| formula | symmetry | system | theory | remark | result | observed |
|---|---|---|---|---|---|---|
| trigonal ordered In0.5Al0.5As0.25Sb0.75 | P3m1 | - | DFT (r2SCAN) | - | volume 30.5 Å³ per atom | - |
| ZrSeTe | C2/m | -1.6% uniaxial strain along [100] | r2SCAN+rVV10 | - | volume 28.3 Å³ per atom | - |
| tetragonal AgSb3 | P4/mmm | on the lattice of AgIn3 | WC | - | density of states within about 0.2 eV of the Fermi level 0.515 states/eV per atom; mean Fermi velocity 8.810 10⁵ m/s | - |
| orthorhombic AlGa2NAs2 | Imm2 | +1.5% uniaxial strain along [100] | SevenNet-l3i5 (machine-learned potential) | - | lowest optical phonon at the zone centre (negative if imaginary) 69.18 cm⁻¹ | - |
| orthorhombic ThTeF2 | Pmmn | - | PET-OMat-S (machine-learned potential) | - | lowest optical phonon at the zone centre (negative if imaginary) 54.63 cm⁻¹ | - |
| tetragonal ZrTe | P4/nmm | +1.2% biaxial strain in the (001) plane | r2SCAN+D3(BJ) | - | energy relative to the unstrained cell 4.728 meV/atom; mean in-plane stress, positive in tension 2.362 GPa | - |
| B19′ NiTi | - | +2% uniaxial strain along [100] | PET-OMAD-S (machine-learned potential) | - | volume 13.4 Å³ per atom | unstrained NiTi (P21/m): volume 13.69 Å³/atom (diffraction) |
| tetragonal Rb2PBr5 | I4mm | - | PET-OMat-S (machine-learned potential) | - | shear modulus (Hill average) 4.83 GPa; Young's modulus (Hill average) 12.29 GPa; elastic constant C11 15.53 GPa; elastic constant C12 4.93 GPa; elastic constant C13 6.31 GPa; elastic constant C33 14.94 GPa | - |
| monoclinic ordered In0.25Ga0.25Al0.5Sb0.5As0.5 | Cm | +1.2% uniaxial strain along [010] | DFT (r2SCAN) | - | energy relative to the unstrained cell 1.068 meV/atom; uniaxial stress, positive in tension 1.035 GPa | - |
| trigonal Hf3PtS3Se5 | P3m1 | +1% biaxial strain in the (0001) plane | r2SCAN+rVV10 | - | strain normal to the (0001) plane -0.688 % | - |
| RbCl2 | C2/m | - | PET-OMAD-S (machine-learned potential) | - | formation energy -1.39 eV per atom | - |
| monoclinic InAl2P2Sb | Cm | - | DFT-PBEsol | - | bulk modulus 68 GPa | - |
| tetragonal ordered CaGe0.5Si0.5N2 | I-4 | - | MN12-SX | - | calculated smallest direct gap 5.133 eV | - |
| tetragonal ordered Mg0.5Cd0.5Te | P-4m2 | +2.4% biaxial strain in the (001) plane, other dimensions held | GW (G0W0 from r2SCAN) | - | calculated smallest direct gap 2.460 eV | - |
| tetragonal RbVN2 | I-42d | - | DFT-PBEsol | doubtful | mean electronic relative permittivity 13.18; long-wavelength refractive index (mean over directions) 3.630 | - |
| HfZr2Ti3Al6 | C2/m | - | rMS-RPBEl | - | density of states within about 0.4 eV of the Fermi level 0.780 states/eV per atom; energy of mixing from HfTiAl2 and ZrTiAl2 in the P4/mmm structure 0.202 meV/atom | - |